Calculated properties

Mn₃GeC [Pm3̄m], (3 1 0)-oriented surface by r2SCAN meta-GGA -> surface energy σ 1.53 J/m2
CrMnFeAl₃Si₃ [C2/m], (1 0 0)-oriented surface, treated as non-magnetic by r2SCAN meta-GGA -> surface energy σ 2.04 J/m2
Pb4LaTe5 [I4/mmm], (114) surface by r2SCAN meta-GGA (remark: perhaps lowered by a distortion) -> surface energy σ 0.24 J/m2
ZrSi [Cmcm] by r2SCAN meta-GGA -> E_f -0.93 eV atom⁻¹ [experiment: ZrSi (phase not stated): formation enthalpy = -35.4 kcal/mol (298 K)]
CsSc19C14 [I4/m] by r2SCAN meta-GGA -> net magnetization 0.06 μ_B/atom
Pt₅Al₆O₁₂ [P6̄2m], (112̄2)-oriented surface by r2SCAN meta-GGA -> surface energy σ 1.69 J/m2
Sr₂BiScO₆ [P2₁/c] by r²SCAN+rVV10 -> E_f -2.75 eV atom⁻¹
CdIn₃₂Sn₈S₃₁ [P1] by r2SCAN meta-GGA -> atomic volume 27.4 A^3/atom
LiThO₂ [R3̄m] by r2SCAN meta-GGA (remark: the magnetic order is undecided) -> net magnetization 0.00 μ_B/atom
Ba2Ta7O8NS [P4/nmm] by r2SCAN meta-GGA -> atomic volume 14.5 A^3/atom
Lu₁₄Si₁₄O₄₇ [Cm], compare: mixture by GGA-PBEsol -> Eg (PBEsol) 2.44 eV
2H-TaSe₂ by r²SCAN+rVV10 -> atomic volume 22.3 A^3/atom [experiment: volume = 21.58 Å³/atom (diffraction)]
Sc3IrIn5 [P-62m] by r2SCAN meta-GGA -> bulk modulus 80 GPa
TaIr₄Ge [P2₁/m], (0 0 1)-oriented surface by r2SCAN meta-GGA -> surface energy σ 1.34 J/m2
Ti5AlSn3 [P63/mcm] by r2SCAN meta-GGA -> crystallographic density Dx 6.32 g/cc, energy relative to competing phases -24 meV atom⁻¹, cohesive energy per atom 4.52 eV atom⁻¹, electronic density of states at the Fermi level N(EF) 0.61 per eV per atom
TiNi₂Pt [Cmcm], (0 1 0)-oriented surface, treated as non-magnetic by r2SCAN meta-GGA -> work function φ 4.86 eV